B4 magnesium oxide was studied in HSE06, where its calculated smallest direct gap equals 5.094 eV. Experiment gives MgO (Fm-3m) a band gap of 7.7 eV (approximate).
Within HSE06, a two-dimensional crystal of rhombohedral arsenic (2L) is found to have a calculated smallest direct gap of 1.049 eV. When bulk As (Cmce) is measured, the band gap is 0.29 eV (quoted from a scanning tunnelling study).
The (100) surface of SnSiO4 in P-421m (6.8 Å film) was studied in HSE06@PBE, where its calculated smallest direct gap equals 3.704 eV.
Within PBE+D3(BJ), a (10-10)-oriented surface of hexagonal zinc telluride in P63mc (3.7 Å thin film) is found to have a calculated smallest direct gap of 2.204 eV. Measurements on ZnTe (P63mc) find a band gap of 2.3 eV (nanostructure, micro-photoluminescence of single nanowires at room temperature).
A (010)-oriented surface of orthorhombic In2GaP3 in Imm2 (12.1 Å thin film) was studied in WC, where its calculated smallest direct gap equals 1.103 eV.
Within HSEsol, a (11-20)-oriented surface of trigonal TlIn2P3 in P3m1 (4.2 Å thin film) is found to have a calculated smallest direct gap of 2.271 eV.
Within PBE+D3, a (010)-oriented surface of monoclinic In2AlP2As in Cm (4.1 Å thin film) is found to have a calculated smallest direct gap of 2.059 eV.
Within HSE06@PBE, trigonal ordered In0.5Ga0.5Se in P3m1 is found to have a calculated smallest direct gap of 0.991 eV.
Within rSCAN, rock-salt potassium chloride is found to have a calculated smallest direct gap of 5.770 eV. In the lab, it shows a band gap of 8.5 eV.
Within PBE, a (010)-oriented surface of monoclinic InAlO3 in Cc (6.1 Å thin film) is found to have a calculated smallest direct gap of 2.058 eV.
A (001) film of Na3PS4 (about 14 Å thick (on the ordered crystal's own axes), with Te for the outermost S) was studied in r2SCAN, where its calculated smallest direct gap equals 1.998 eV.
Within LDA, a (11-20)-oriented surface of wurtzite cadmium oxide (3.6 Å thin film) is found to have a calculated smallest direct gap of 1.496 eV. Experiment gives bulk CdO (Fm-3m) a smallest direct gap of 2.28 eV (100 K, thermoreflectance).